| Compound | Symmetry | System | Theory | Calculated band gap [eV] | expt. |
|---|---|---|---|---|---|
| spinel ZnCo2O4 | - | on the r2SCAN+U structure | r2SCANh | 3.15 | ZnCo2O4 (Fd-3m): band gap = 1.3 eV (film, x-ray photoemission and absorption with optical spectroscopy) |
| Ba2BiInS5 | Cmc21 | on the r2SCAN+rVV10 structure | evGW0 | 2.70 | band gap = 1.55 eV (UV-vis-NIR optical absorption) |
| Ti4O7 | P-1 | - | r2SCANh | 0.92 | Ti4O7 (phase not stated): optical gap = 0.25 eV (low-temperature phase, approximate, optical absorption onset) |
| CoP2 | P21/c | on the r2SCAN structure | GLLB-SC | 0.58 | band gap = 0.34 eV (powder, temperature dependence of resistivity) |